Simulation summary

When cubic ScNi (space group Pm-3m) is calculated with r2SCAN, the ΔEf is -0.47 eV/atom. As measured, it has a formation enthalpy of -89.3 kJ/mol (give or take 0.024, by direct synthesis calorimetry).
We ran LC-ωPBE on alpha-copper(I) azide (on the r2SCAN structure) and found that its theoretical Eg^dir is 6.94 eV. In the lab, it shows a band gap of 4.17 eV.